Computed values

1. C10H8N6 (space group P21), at 1 GPa: HSE06+D3 electron effective mass m* 3.62 m₀
2. LiNi₂ (space group Imma): MACE-MPA-0 (machine-learned potential) formation energy per atom 0.02 eV/atom
3. RuCoIr₆ (space group P4/mmm), P = 5 GPa: DFT (LDA) density of states within about 0.2 eV of the Fermi energy 1.120 states/eV per atom
4. Nb₂B₃ (space group Cmcm): DFT (r2SCAN) density of states within about 0.2 eV of the Fermi energy 0.262 states/eV per atom
5. Sc₃NiGa₃Ge₂ (space group P6̄2m): hybrid DFT (HSE06) (remark: without LO-TO splitting) maximum zone-center phonon frequency (no LO-TO splitting) 273 cm^-1
6. Zr₄Al (space group I4/mmm): DFT (LDA) density of states within about 0.2 eV of the Fermi energy 1.169 states/eV per atom
7. Ga₈Se₅S₃ (space group P3m1), P = 2 GPa: HSE06+D3 theoretical Eg 1.84 eV
8. C₂H₅N₁₁O₂ (space group P1̄): r2SCAN+D3(BJ)-ATM (remark: doubtful) harmonic mean of the directional hole effective masses 8.843 m₀
9. CaBiSeS (space group R3m): mBEEF formation energy per atom -0.95 eV/atom
10. AlB2-type TiB₂ (space group P6/mmm): PET-OMat-S (machine-learned potential) cell volume per atom 8.6 A^3/atom; vs measured: volume = 8.59 Å³/atom (diffraction)
11. Ba₂CaMgCd₂P₂As₂ (space group Cm): MN12-SX theoretical Eg^dir 1.385 eV
12. Hf₃TaSn₂ (space group P3̄m1): DFT (PBEsol) density of states within about 0.2 eV of the Fermi energy 0.513 states/eV per atom, G_VRH 44.07 GPa, Hill-averaged Young's modulus 119.4 GPa, elastic tensor component C11 212.7 GPa, elastic tensor component C12 116.5 GPa, elastic tensor component C13 80.17 GPa